DFT results

Calculations on AlSr2SbO6 (space group Fm-3m) with r2SCAN meta-GGA yield a formation enthalpy of -2.79 eV atom⁻¹.

With r2SCAN+rVV10, we obtain for SnTeO4F2(001) (space group P-421m) (against: GaN) a depth of the valence band maximum below the vacuum level in semilocal DFT of 9.44 eV and a semilocal EA of 7.22 eV.

Calculations on Ta2GeB3 (space group Cmcm) with r2SCAN meta-GGA yield a ρ of 11.97 g/cm^3, an energy above the convex hull of competing phases of 157 meV atom⁻¹, a cohesive energy (E_coh) of 6.91 eV atom⁻¹ and an electronic DOS g(EF) of 0.32 per eV per atom.

With r2SCAN meta-GGA, we obtain for Hf2GeSi3 (space group Amm2) (remark: with spin-orbit coupling) an energy above the convex hull of competing phases of 43 meV atom⁻¹.

Calculations on PbLi2TeO6 (space group R3) with r2SCAN+rVV10 yield a computed bandgap of 2.28 eV.

Calculations on H_i in B3AsP2 (space group P3m1) with r2SCAN, against HSE06's band edges yield a donor depth below Ec of 1.10 eV, an energy of the defect's acceptor level (E_VBM = 0) of 0.44 eV, a min(ET − EV, EC − ET) for the deepest defect level of 0.44 eV and a defect formation energy of interstitial hydrogen in the +1 charge state for EF at the top of the valence band of 2.89 eV.

Calculations on Cu5Zn8 (space group I-43m) with r2SCAN meta-GGA yield a formation enthalpy of -0.13 eV atom⁻¹. Experimentally, Cu5Zn8 (I-43m) has a formation enthalpy of -158 kJ/mol, or -0.126 eV/atom (298 K).

Calculations on lutetium scandate (space group P-1) with r2SCAN meta-GGA yield a ρ of 6.91 g/cm^3, an energy above the convex hull of competing phases of 17 meV atom⁻¹ and a cohesive energy (E_coh) of 7.22 eV atom⁻¹.

Calculations on Mn2YB2C(110) (space group I4/mmm) with r2SCAN meta-GGA yield a workfunction of 3.74 eV.

With r2SCAN meta-GGA, we obtain for Ti4Mg3PbO12 (space group R-3) a computed direct gap Eg^dir of 3.83 eV.

With r2SCAN meta-GGA, we obtain for Mo2SbS2 (space group P21/m) a mean atomic volume of 19.2 Å³ per atom. As measured, it has a volume of 18.68 Å³/atom (diffraction).

Calculations on NiHf2Sb2 (space group I-42d) with r2SCAN+rVV10 yield a total magnetic moment per atom of 0.00 μB/atom.